First-principles data

compound  symmetry  theory  average volume per atom [Å³ per atom]  experiment
1T-molybdenum disulfide  -  optB86b-vdW  18  MoS2 (R3m): volume 17.68 Å³/atom (diffraction)
MoN2 (molybdenum dinitride)  P-6m2  r²SCAN  9  -
Mg2ZnTe3  Cc  HSEsol  31  -
ZnSb4O9  P2/c  HSE  13  -
Ag2HgGeTe2Se2  C2  r²SCAN  29  -
delta-niobium nitride  -  r²SCAN  11  volume 10.57 Å³/atom (diffraction)
RbBiTe2  R-3m  r²SCAN+rVV10  38  -
CaIn2F8  C2/m  optB86b-vdW  15  -